* chalcopyrite CdGeAs$_2$: HSE06 calculated energy band gap 0.26 eV [experimental value: band gap 0.57 eV]
* ZrMoO5 in Pm: HSE06@PBE calculated energy band gap 2.42 eV